Calculated properties

r2SCAN+U gives Tl2ZnCrF6 (P4/mmm) a cell volume per atom of 14.6 Å³ per atom. r2SCAN meta-GGA gives Sr2SiO3(CO3) (P21) a cell volume per atom of 13.9 Å³ per atom. r2SCAN meta-GGA gives YPtGa4 (Cmcm) a cell volume per atom of 18.1 Å³ per atom. r2SCAN meta-GGA gives V3Os5Si (P3m1) a cell volume per atom of 13.4 Å³ per atom. r2SCAN+rVV10 predicts that Tl4InS3 (I4/m) has a cell volume per atom of 26.7 Å³ per atom. In experiments on NaVSi2O6 (C2/c), the volume is 10.67 Å³/atom (diffraction). r2SCAN meta-GGA predicts that NaVSi2O6 (C2/c) has a cell volume per atom of 10.7 Å³ per atom. r2SCAN meta-GGA gives CdSeS (P213) a cell volume per atom of 23.0 Å³ per atom. DFT (PBE) gives TiFeCoSi (F-43m) a cell volume per atom of 11.7 Å³ per atom.